formula; space group; system; experiment; theory; remark; result
Ag2SnSe2S; Cmc21; (100) surface; -; r2SCAN+rVV10; -; surface energy σ 0.2 J/m^2
rhombohedral CdMgTeS; R3m, No. 160; -; -; r2SCAN+rVV10; -; mean atomic volume 28 A^3/atom
monoclinic AgBaLi3; P2_1/m, No. 11; -; -; r2SCAN+rVV10; the magnetic order is undecided; net magnetization 0.1 μ_B/atom
orthorhombic MoTa; Cmmm, No. 65; -; -; r2SCAN+rVV10; -; B_0 240 GPa
orthorhombic Pd5Fe; Cmmm, No. 65; (010)-oriented surface; -; DFT (r2SCAN); on (010), nearest to Pd; "r2SCAN E_act for H2O_ads dissociation 0.97 eV; kinetic barrier to dissociative adsorption of H2O gas with the r2SCAN meta-GGA 0.59 eV; r2SCAN dissociative adsorption energy of H2O (adjacent fragments) 0.07 eV; E_TS for H2O dissociation in r2SCAN 0.592 eV"
B32 AlLi; -; (331)-oriented surface; -; DFT (r2SCAN); -; work function φ 3.5 eV
Ba2TiO4; P21/c; -; -; PBE0; -; bandgap calculated with the PBE0 hybrid functional 6.47 eV
NaIrO3; Cmcm; -; -; DFT (PBEsol); -; "mass density 7.80 g cm⁻³; decomposition energy (negative if stable) -27 meV atom⁻¹; total density of states (TDOS) at E_F 0.50 per eV per atom"
cubic IrAsSe; P2_13, No. 198; (201)-oriented surface; -; DFT (r2SCAN); -; surface energy σ 1.6 J/m^2
monoclinic SnZn7Ca8O16; Cm, No. 8; -; -; r2SCANh; -; mean atomic volume 12 A^3/atom
orthorhombic Hf15ScN8; Imm2, No. 44; -; -; DFT (r2SCAN); -; "mass density 12.76 g cm⁻³; decomposition energy (negative if stable) 36 meV atom⁻¹; cohesion energy 7.09 eV atom⁻¹; total density of states (TDOS) at E_F 0.40 per eV per atom"
arsenolite (As4O6); Fd-3m, No. 227; -; band gap 4.0 eV (senarmontite type); hybrid DFT (HSE06); -; computed band-gap energy 5.4 eV
Ca2SnO4; Pbam; (111) surface; -; the study of adsorption in HSE06+D4 (starting from r2SCAN's structures); -; energy of adsorption of hydrogen from D4-corrected HSE06 -0.127 eV
orthorhombic KCdO3C3N3; Pnma, No. 62; -; -; a hybrid's calculation of manganese's light (HSE06 ΔSCF on r2SCAN+U's structure, scaled to measurement); -; photon energy of Mn(II) emission 1.67 eV
cubic PdAsS; P2_13, No. 198; -; -; DFT (r2SCAN); -; B_0 110 GPa
orthorhombic CuZr4O2; Cmcm, No. 63; neutral oxygen vacancy (V_O), O-rich; -; DFT (r2SCAN); -; E_f 5.7 eV
monoclinic Al3Au2Sr; C2/m, No. 12; (11-3)-oriented surface; -; the study of adsorption in HSE06 (starting from r2SCAN's structures); -; "HSE06 adsorption energy of OH -1.44 eV; DFT-HSE06 adsorption energy of atomic chlorine -1.85 eV; ΔE_ads(Cl) − ΔE_ads(OH) (HSE06) -0.411 eV"
monoclinic Cu2P7; C2/m, No. 12; -; -; an optimally tuned hybrid with spin-orbit coupling; -; computed band-gap energy 1.2 eV
rhombohedral Bi2GeSe4; R3m, No. 160; -; -; r2SCAN+D4; -; formation enthalpy -0.3 eV atom⁻¹
monoclinic HgAg2GeTe2Se2; C2, No. 5; -; -; r2SCAN+rVV10; -; B_0 33 GPa
monoclinic Na2CS3; C2/c, No. 15; -; -; hybrid DFT (HSE06); -; formation enthalpy -0.5 eV atom⁻¹
monoclinic WNiYNaO6; P2_1, No. 4; -; -; DFT (r2SCAN); -; B_0 151 GPa
tetragonal AlAg2BS4; I-4, No. 82; interstitial palladium (Pd_i); -; the study of a defect (r2SCAN, against HSE06's band edges); -; "defect formation energy (DFE) with E_F at the center of the band gap, under defect-favoring growth conditions 1.83 eV; formation energy of the interstitial with the Fermi level at midgap, referenced to the pure element 1.37 eV"
hexagonal AlPdCe; P-62m, No. 189; (0001)-oriented surface; -; RPA, on RPBE's structures; -; hydrogen adsorption energy in the random phase approximation -0.87 eV